1. RbMgBO$_3$ (P6$_3$/mmc), Ge incorporated on the B sublattice, site fraction 1/6: PBEsol+D3(BJ) calculated max. energy gap near E$_F$ 2.465 eV, calculated HOMO-LUMO gap 0.822 eV
2. cubic antiperovskite Na$_3$OCl, Se incorporated on the Cl sublattice, site fraction 1/8: PBE0 (remark: doubtful: the k-mesh, or the interpolation on it, may be too coarse) calculated max. energy gap near E$_F$ 3.018 eV, calculated HOMO-LUMO gap 1.171 eV
3. cubic zinc monosulfide: WC calculated max. energy gap near E$_F$ 2.234 eV, calculated HOMO-LUMO gap 2.234 eV; vs experimental value: band gap 3.7 eV (zincblende, 300 K)
4. zirconium titanate (P2/c), neutral Ti vacancy, calculated in a cell of 36 atoms: HSE06 calculated max. energy gap near E$_F$ 2.199 eV, calculated HOMO-LUMO gap 1.115 eV, total magnetization of the cell 4 μB, maximum spin magnetic moment on a single atom 0.783 μB; vs experimental value: undoped ZrTiO4 (alloy, Pbcn): band gap 3.65 eV (diffuse reflectance at room temperature)
5. GaAl$_3$N$_4$ (P$\bar{4}$2m), neutral Al vacancy (site 1 of 2), -3% biaxial strain in the (001) plane, 32-atom supercell: GGA-PBEsol calculated max. energy gap near E$_F$ 2.368 eV, calculated HOMO-LUMO gap 0.321 eV; vs experimental value: GaAl3N4 (alloy, P63mc): band gap 5.2 eV (film, doped, 295 K, photoluminescence)
6. Bi$_3$SbSeSTe$_4$, 2D sheet: GGA-PBE calculated max. energy gap near E$_F$ 0.835 eV, calculated HOMO-LUMO gap 0.835 eV
7. Zr$_2$HfSiO$_8$ (Cmm2), neutral O vacancy (site 2 of 4), calculated in a cell of 24 atoms: HSE06 calculated max. energy gap near E$_F$ 1.944 eV, calculated HOMO-LUMO gap 0.980 eV
8. MnZrO3 (R3c): r²SCAN calculated max. energy gap near E$_F$ 2.870 eV, calculated HOMO-LUMO gap 2.870 eV